Calculated properties

Crystal & Space group & Case & Functional & Remark & Result & experiment \\
\hline
Al1 As2 In2 P1 & Pm, #6 & - & DFT-r2SCAN & - & shortest Al nearest-neighbour distance 2.363 Å; d_max from Al to its first coordination shell 2.555 Å & - \\
Fe-Zn-Ga compound Fe4ZnGa3 & R-3m, #166 & - & HISS & - & calculated bandgap energy 0.00 eV & - \\
21H-carborundum & - & +2% equibiaxial strain in (0001) & DFT-HSE06 & - & calculated bandgap energy 2.38 eV & unstrained SiC (phase not stated): band gap 2.3 eV (298 K, one of two polymorphs) \\
scandium tungsten nitride ScWN3 & Pmc21, #26 & - & DFT-r2SCAN & - & harmonic average of the effective mass of holes over crystal directions 0.937 m0; median photon energy of the optical transitions 5.069 eV & - \\
ScCu & Pm-3m & on the lattice of ScAg & DFT-PBEsol & - & density of states within about 0.2 eV of the Fermi energy 0.785 states/eV per atom; mean Fermi speed 4.421 10⁵ m/s; G_Hill 29.41 GPa; VRH-averaged elastic modulus E 73.07 GPa; c11 81.82 GPa; c12 29.99 GPa & - \\
scandium calcium tantalum oxide ScCa2TaO6 & Fm-3m, #225 & - & MACE-MPA-0 (machine-learned potential) & without LO-TO splitting & highest Γ-point phonon frequency 880 cm-1 & - \\
Hf-Ir-Sn compound HfIrSn & Pnma, #62 & - & PET-OMat-S (machine-learned potential) & - & lowest zone-centre optic mode frequency (negative when imaginary) 50.35 cm-1 & - \\
Ta-W-Al compound TaW6Al & P4/mmm, #123 & - & DFT-r2SCAN & - & density of states within about 0.2 eV of the Fermi energy 0.691 states/eV per atom & - \\
rock-salt CaO & Fm-3m & -1.2% biaxial strain in the (110) plane & DFT-PBEsol & - & calculated Eg^dir 3.834 eV & unstrained CaO (Fm-3m): smallest direct gap 7.08 eV (assigned to Γ though others put the least direct gap at X, at an unstated temperature) \\
potassium bismuth ruthenium oxide K2BiRuO6 & Fm-3m, #225 & - & PBEsol+DMFT & - & largest lasting magnetic moment of any d shell in the paramagnetic regime 1.322 Bohr magnetons; max. instantaneous d moment 2.042 Bohr magnetons; mass enhancement factor 1.984 & - \\
rubidium silver titanium selenide Rb2Ag2TiSe4 & C222, #21 & - & PBE0 & - & strong optical absorption onset E_onset at 10 μm⁻¹ 3.692 eV; reflectance R at λ = 589 nm 15.48 %; real part of the complex refractive index at 589 nm 2.298; extinction coefficient κ (λ = 589 nm) 0.000; real part of the complex refractive index at 193 nm 1.701; extinction coefficient κ (λ = 193 nm) 0.886 & - \\
zirconium palladium nickel germanide ZrPd2NiGe2 & P-4m2, #115 & - & OFR2 & doubtful: it includes the strain energy of another functional's geometry & formation energy from the elements -0.31 eV atom⁻¹ & - \\
cuprite (red copper oxide) & - & - & BEEF-vdW & - & calculated bandgap energy 0.49 eV & band gap 2.17 eV \\
strontium cobalt palladium oxide SrCoPdO6 & P-31c, #163 & - & BEEF-vdW & - & density of states within about 0.4 eV of the Fermi energy 0.595 states/eV per atom; spin polarization P close to the Fermi level -67.08 %; maximum spin magnetic moment on a single atom 1.171 Bohr magnetons; energy relative to the P312 ordering -0.602 meV atom⁻¹ & - \\
hcp elemental iron & P63/mmc, #194 & - & DFT-HSE06 & - & density of states within about 0.2 eV of the Fermi energy 0.814 states/eV per atom; mean Fermi speed 5.187 10⁵ m/s & - \\
Cr2AuSe4 & Fd-3m & - & PET-OMat-S (machine-learned potential) & - & lowest zone-centre optic mode frequency (negative when imaginary) 64.76 cm-1 & - \\
AlB2-type chromium diboride & P6/mmm, #191 & uniaxially strained by -0.5% along [0001] & LAK & - & density of states within about 0.4 eV of the Fermi energy 0.439 states/eV per atom; maximum spin magnetic moment on a single atom 2.217 Bohr magnetons & unstrained CrB2 (hexagonal C32 (AlB2-type), P6/mmm): ordered moment 0.5 μB (single crystal, for Cr, neutron scattering) \\
ordered Hf0.25Ti0.75Si & Pmmm, #47 & uniaxially strained by -1% along [100] & PET-MAD-S 1.6 (machine-learned potential) & - & total energy per atom referenced to zero strain 0.787 meV atom⁻¹; uniaxial normal stress (compression negative) -1.694 GPa & - \\
Sc-Fe-Pd-Zn compound Sc4FePd2Zn & R-3m, #166 & - & DFT-r2SCAN & - & density 6.172 g/cm³; average distance from each atom to its closest neighbor 2.735 Å; lattice parameter along the a axis 4.598 Å; c lattice constant 22.66 Å; average distance from the Fe site to its 8 nearest neighbors 2.764 Å & - \\
Ti-Ta-Al compound Ti4TaAl5 & P4/mmm, #123 & -0.8% equibiaxial strain in (001) & DFT-r2SCAN & - & lattice parameter along the a axis 2.790 Å; c lattice constant 20.58 Å; density 5.258 g/cm³; average distance from each atom to its closest neighbor 2.790 Å; shortest Ta nearest-neighbour distance 2.790 Å; d_max from Ta to its first coordination shell 2.883 Å & - \\
Ni2Ti3O8 & C2/m & - & SevenNet-l3i5 (machine-learned potential) & without LO-TO splitting & highest Γ-point phonon frequency 661 cm-1 & - \\
C3H9ISn & P21/m, #11 & - & HSE12 & - & calculated bandgap energy 4.98 eV & - \\
manganese platinum cobalt germanide MnPtCoGe & F-43m, #216 & - & DFT-HSE06 & - & mean atomic volume 14.0 Å³ per atom & - \\
silver mercury aluminum selenide AgHg2AlSe4 & I-42m, #121 & - & DFT-r2SCAN & - & calculated Eg^dir 0.417 eV & - \\
Ni-Cu compound NiCu6 & R-3, #148 & - & rMS-RPBEl & - & formation energy from the elements 0.01 eV atom⁻¹ & - \\
V-Ru compound V2Ru & I4/mmm, #139 & - & DFT (LDA) & - & bulk modulus B 275 GPa & - \\
C3 Si2 & C2/m, #12 & - & DFT-PBEsol & - & mean atomic volume 9.8 Å³ per atom & - \\
B2 C2 La3 O2 & C2/m, #12 & - & DFT-PBEsol & - & formation energy from the elements -1.38 eV atom⁻¹ & - \\
sodium metaantimonate (NaSbO3) & Cmcm, #63 & - & DFT-r2SCAN & - & mean atomic volume 11.4 Å³ per atom & NaSbO3 (R-3): volume 12.92 Å³/atom (diffraction) \\
Mn-Ir-In compound MnIr2In4 & R-3m, #166 & - & DFT-PBEsol & not the ground state & net magnetic moment μ 0.48 μ_B/atom & - \\
chromium molybdenum silicide Cr3Mo3Si2 & R-3, #148 & uniaxially strained by +1% along [1-100] & DFT-r2SCAN & - & lattice parameter along the a axis 6.706 Å; c lattice constant 16.18 Å; density 7.953 g/cm³; average distance from each atom to its closest neighbor 2.365 Å; shortest Mo nearest-neighbour distance 2.371 Å; d_max from Mo to its first coordination shell 2.945 Å & - \\
Fe-Pd-Ga compound Fe2Pd8Ga & C2/m, #12 & - & DFT-PBEsol & - & mean atomic volume 14.1 Å³ per atom & - \\